Computed values

CaCd2S3 (Cmmm) | PET-OMat-S (machine-learned potential) | ΔEf: -0.78 eV atom⁻¹
Ba2CuSe3 (P-6, no. 174) | PW91 | ΔEf: -1.13 eV atom⁻¹
HfTi3Se5O3 (Pmm2) | PBE (remark: doubtful: it includes the strain energy of another functional's geometry) | ΔEf: -1.69 eV atom⁻¹
Fe2Ir2O7 (Fd-3m, no. 227) | PBE+U | ΔEf: -1.28 eV atom⁻¹
TaNb3As2Sb2 (Cm) | PBE | ΔEf: -0.35 eV atom⁻¹
TiMo2ReS8 (Imm2, no. 44) | vdW-DF-C09 | ΔEf: -1.18 eV atom⁻¹
NaVS2 (P-3m1, no. 164) | r2SCAN (remark: doubtful: it includes the strain energy of another functional's geometry) | ΔEf: -1.33 eV atom⁻¹
Ba4PtO6 (R-3c, no. 167) | SevenNet-l3i5 (machine-learned potential) | ΔEf: -2.11 eV atom⁻¹
SiSn (Pm-3m, no. 221) | PBEsol (remark: doubtful: it includes the strain energy of another functional's geometry) | ΔEf: 0.38 eV atom⁻¹
WNbSb2 (P-6m2, no. 187) | PBE | ΔEf: 0.26 eV atom⁻¹
Zr2Ni (I4/mcm, no. 140) | WC (remark: doubtful: it includes the strain energy of another functional's geometry) | ΔEf: -0.35 eV atom⁻¹; vs experiment: formation enthalpy -93.61 kJ/mol (298 K, direct synthesis calorimetry)
GeSb2S4 (R3m) | PET-MAD-S 1.6 (machine-learned potential) (remark: doubtful: it includes the strain energy of another functional's geometry) | ΔEf: -0.20 eV atom⁻¹